First-principles data

Task: estimate the PBEsol result for cubic tin telluride [Fm-3m] (on the lattice of GeTe) (remark: doubtful).
Answer: mean density of states in a window of roughly ±0.2 eV centred on EF 0.109 states/eV per atom

Task: estimate the rigid-ion Morse (force field) result for monoclinic ordered Ba0.5Sr0.5TiO3 [Pm] (+0.8% biaxial strain in the (100) plane) (remark: doubtful).
Answer: strain energy 1.100 meV/atom and average in-plane stress (tensile positive) 1.745 GPa

Q: What does HSEsol give for trigonal HfSSe [P3m1]?
A: The calculated minimum direct energy gap is 2.316 eV.

Q: What does MEAM (force field) give for rhombohedral Y3Pd4 [R-3] (+1.5% uniaxial strain along [0001])?
A: The strain energy is 2.269 meV/atom and the uniaxial stress (tension positive) is 2.423 GPa.

Task: estimate the PBE result for NiCu8Sb3 [I-4m2] (-1% uniaxial strain along [001]).
Answer: calculated band gap Eg 0.00 eV

Q: What does PBE give for orthorhombic ordered Si0.5Ge0.5 [Pmm2]?
A: The volume is 22.1 Å^3/atom.

Task: estimate the WC result for PdMnSb [F-43m] (on the lattice of NiMnSb).
Answer: mean density of states in a window of roughly ±0.2 eV centred on EF 0.207 states/eV per atom, mean magnitude of the group velocity on the Fermi surface 9.536 10⁵ m/s, spin polarisation of the electronic states near the Fermi level 93.55 % and largest on-site spin moment 3.609 μB
As measured, unstrained PdMnSb (F-43m) has an ordered moment of 3.95 μB (for Mn, XMCD sum rules).

Q: What does PBE give for monoclinic Ga3P2As [Cm] (Cm order)?
A: The volume is 22.2 Å^3/atom.

Task: estimate the PBE result for wurtzite copper(I) iodide.
Answer: frequency of the lowest Γ-point optical mode (negative values denote imaginary frequencies) 36.56 cm⁻¹

Q: What does PBE give for Cd5Hg3S7Se [R3m] (+4.5% uniaxial strain along [0001], other dimensions held)?
A: The strain energy is 13.60 meV/atom and the uniaxial stress (tension positive) is 3.543 GPa.

Q: What does PBE+D3(BJ) give for monoclinic WMo2S4Se2 [Cm] (-0.75% uniaxial strain along [010])?
A: The volume is 18.0 Å^3/atom.

Task: estimate the r2SCAN result for monoclinic Co3Sn3Si [Cm].
Answer: volume 16.6 Å^3/atom